DFT results

compound  space group  case  theory  theoretical bandgap [eV]  experiment
wurtzite ZnS  P63mc  started as wurtzite  GW (G0W0 from PBE)  3.2  band gap 3.91 eV (2H, 2 K, gap at Gamma)
cubic magnesia  Fm-3m, no. 225  -  DFT (PBEsol)  4.7  band gap 7.77 eV (rocksalt, 300 K)
Sc7AlN8  C2/m  +0.5% uniaxial strain along [010]  DFT (PBEsol)  0.0  -
monoclinic In2GeSiO7  Cm, no. 8  +6.75% [001]/[010] shear strain  DFT (PBEsol)  2.4  -
VBr3  -  sheet, +0.5% biaxial strain in its plane  DFT (PBEsol)  0.0  -
trigonal AlGaN2  P3m1, no. 156  -  GW (G0W0 from PBEsol)  4.1  -
rhombohedral VNiSi4  R-3m, no. 166  -  DFT (PBEsol)  0.0  -
monoclinic yttrium orthoniobate  P2_1/c, no. 14  -  DFT (PBE)  2.3  YNbO4 (monoclinic fergusonite, C2/c): band gap 4.55 eV (powder, UV-vis diffuse reflectance)
SiO2  Fd-3m  +1.2% uniaxial strain along [001]  PBE+D3(BJ)  6.2  unstrained SiO2 (quartz, P3121): band gap 9.0 eV (approximate)
WMoS2Se2  P-6m2  -1.5% biaxial strain in the (0001) plane  optB88-vdW  0.8  WMoS2Se2 (alloy, P63/mmc): optical gap 1.74 eV (nanostructure, UV-Vis absorbance)
trigonal B3AlN2P2  P3m1, no. 156  -  DFT-LDA  0.7  -
CuTaS3  Pnma  -2.25% uniaxial strain along [001], other dimensions held  optB88-vdW  0.4  unstrained CuTaS3 (Pnma): band gap 1.24 eV (photoluminescence)
InAl2NP2  P3m1  -  DFT (PBEsol)  0.0  -
willemite-II trisilicon tetranitride  -  -  r2SCAN meta-GGA  4.8  Si3N4 (amorphous): band gap 5.0 eV (approximate value)
hexagonal NbSn3Se8  P-6m2, no. 187  uniaxially strained by +2.4% along [11-20], zero transverse strain  rev-vdW-DF2  0.0  -
tetragonal CdHgO2  P4/mmm, no. 123  +3% isotropic strain within the (001) plane  r2SCAN meta-GGA  0.0  -